Simulation summary

parascandolaite (KMgF₃) | rev-vdW-DF2 | single-crystal elastic constant C33 135 GPa | single-crystal elastic constant C44 46.7 GPa | single-crystal elastic constant C66 46.7 GPa [measured: C44 49.83 GPa]
bixbyite In2O3 (Ia-3) | r2SCAN+D3 | single-crystal elastic constant C33 257 GPa | single-crystal elastic constant C44 66.0 GPa | single-crystal elastic constant C66 66.0 GPa
CoPt3 (Pm-3m) | optB86b-vdW | single-crystal elastic constant C33 320 GPa | single-crystal elastic constant C44 122 GPa | single-crystal elastic constant C66 122 GPa [measured: C44 102 GPa (L12 ordered (Cu3Au type), single crystal, 300 K, inelastic neutron scattering)]
reedmergnerite (NaSi₃BO₈) | MS2 | single-crystal elastic constant C33 118 GPa | single-crystal elastic constant C44 59.8 GPa | single-crystal elastic constant C66 38.5 GPa
tephroite (Mn₂SiO₄) | BLYP | single-crystal elastic constant C33 218 GPa | single-crystal elastic constant C44 33.8 GPa | single-crystal elastic constant C66 3.6 GPa
titanite-type CaSi₂O₅ (C2/c) | rev-vdW-DF2 | single-crystal elastic constant C33 354 GPa | single-crystal elastic constant C44 22.5 GPa | single-crystal elastic constant C66 88.3 GPa
RuO2 (Pa-3) | r2SCAN+D4 | single-crystal elastic constant C33 454 GPa | single-crystal elastic constant C44 178 GPa | single-crystal elastic constant C66 178 GPa [measured: C44 144 GPa (cubic Pa-3, Brillouin scattering)]
Ca3Cr2Si3O12 (Ia-3d) | HSE06+D3 | single-crystal elastic constant C33 325 GPa | single-crystal elastic constant C44 89.6 GPa | single-crystal elastic constant C66 89.6 GPa [measured: C44 84 GPa (uvarovite, garnet, single crystal, 298 K)]